DFT results

When Sr3Zn3BiAs2H3 (R3) (at 7.5 GPa) is calculated with r²SCAN, the atomic volume is 17.6 Å3/atom.
When tetragonal Co₄Rh (I4/m, tetragonal) is calculated with r²SCAN, the atomic volume is 11.7 Å3/atom.
When cubic Nb₃Ni (Pm3̄n, cubic) is calculated with HISS, the atomic volume is 16.1 Å3/atom.
We ran HSE06 on Pt4Pd3In (I4/mmm) and found that its atomic volume is 15.5 Å3/atom.
When rhombohedral PbGe₈C (R3m, rhombohedral) is calculated with r²SCAN, the atomic volume is 22.3 Å3/atom.
When monoclinic In₄P₃N (Cm, monoclinic) is calculated with r²SCAN, the atomic volume is 22.9 Å3/atom.
When trigonal Pb₂SnS₂Te (P3̄m1, trigonal) (pressure: 4 GPa) is calculated with r²SCAN, the atomic volume is 26.6 Å3/atom.
We ran r²SCAN on cubic LiSrZrAu (F4̄3m, cubic) and found that its atomic volume is 23.6 Å3/atom.
We ran LDA on monoclinic PbAtI (Cm, monoclinic) and found that its atomic volume is 40.4 Å3/atom.
We ran r²SCAN+SOC on cubic LaRu (Pm3̄m, cubic) and found that its atomic volume is 22.4 Å3/atom.
We ran r²SCAN on rhombohedral CaGa₂Bi₂O₇ (R32, rhombohedral) and found that its atomic volume is 16.2 Å3/atom.
When rhombohedral Cd₄Zn₃S₆Se (R3m, rhombohedral) is calculated with HSE06, the atomic volume is 23.5 Å3/atom.
When monoclinic SbInSe₂ (Cm, monoclinic) is calculated with PET-OMAD-S (machine-learned potential), the atomic volume is 26.6 Å3/atom.
We ran AM05 on orthorhombic NiCuGa (Amm2, orthorhombic) and found that its atomic volume is 13.8 Å3/atom.
We ran HISS on monoclinic Ga₃AlPN₃ (Pm, monoclinic) (under uniaxial strain of +1.6% in the [100] direction) and found that its atomic volume is 13.0 Å3/atom.
We ran r²SCAN on monoclinic tricalcium tungstate (C2/m, monoclinic) and found that its atomic volume is 13.1 Å3/atom. In the lab, Ca3WO6 (P21/c) shows a volume of 12.91 Å³/atom (diffraction).
We ran rMS-RPBEl on Cs2MgSnTe4 (I-42m) and found that its atomic volume is 44.5 Å3/atom.
We ran MS0 on Ir2PdGa3 (P4/mmm) and found that its atomic volume is 13.8 Å3/atom.
When triclinic ZrW₃O₈ (P1, triclinic) is calculated with GGA-PBEsol, the atomic volume is 10.4 Å3/atom.
We ran LAK on hexagonal TiPdSn (P6₃/mmc, hexagonal) and found that its atomic volume is 18.3 Å3/atom.
When orthorhombic W₂CuRuIr₂Rh₂ (C222, orthorhombic) is calculated with r²SCAN, the atomic volume is 14.0 Å3/atom.
When triclinic ordered AgIn₀.₅Ga₀.₅Se₀.₅Te₁.₅ (P1, triclinic) (pressure: 4 GPa) is calculated with MACE-MPA-0 (machine-learned potential), the atomic volume is 29.3 Å3/atom.
We ran PET-OMAD-S (machine-learned potential) on cubic cesium silver bismuth bromide (Fm3̄m, cubic) (pressure: 6 GPa) and found that its atomic volume is 30.1 Å3/atom.
We ran r²SCAN on orthorhombic Ba₄Au₂CuAgAs₄ (Imm2, orthorhombic) and found that its atomic volume is 27.1 Å3/atom.